| Crystal | Space group | Case | expt. | Functional | Remark | Result |
|---|---|---|---|---|---|---|
| Pb3SnSe4 | P4/mmm | +2.4% uniaxial strain along [110] | - | PET-OMat-S (machine-learned potential) | - | cell volume per atom 30 Å³ per atom |
| HgZnSSe | P3m1 | (0001) plane strained biaxially by +0.8% | - | Stillinger-Weber (force field) | without LO-TO splitting | maximum zone-center phonon frequency (no LO-TO splitting) 418 cm⁻¹ |
| NiCu | P4/nmm | - | - | r2SCAN | - | magnetic moment per atom 0.3 μB/atom |
| BaCaHf2O6 | Pm | - | - | MACE-MPA-0 (machine-learned potential) | doubtful | lowest optical-branch frequency at the BZ center (negative for an imaginary mode) 67.60 cm⁻¹ |
| Cu3Au-type MnZn3 | - | - | - | LDA (VWN) | not the ground state | magnetic moment per atom 0.6 μB/atom |
| CdZn2S3 | R3 | +2% biaxial strain in the (0001) plane | - | PBE | - | cell volume per atom 23 Å³ per atom |
| LuY2Ni3Sb3 | P3m1 | +1% uniaxial strain along [11-20] | - | PET-MAD-S 1.6+D3(BJ) (machine-learned potential) | - | E_strained − E_unstrained 0.833 meV atom⁻¹; σ (uniaxial, tension positive) 1.374 GPa |
| ferroelectric LiNbO3 | R3c | started as R3c | smallest direct gap 4.12 eV (optical absorption) | HSE06@PBE | - | calculated minimum direct energy gap 5.516 eV |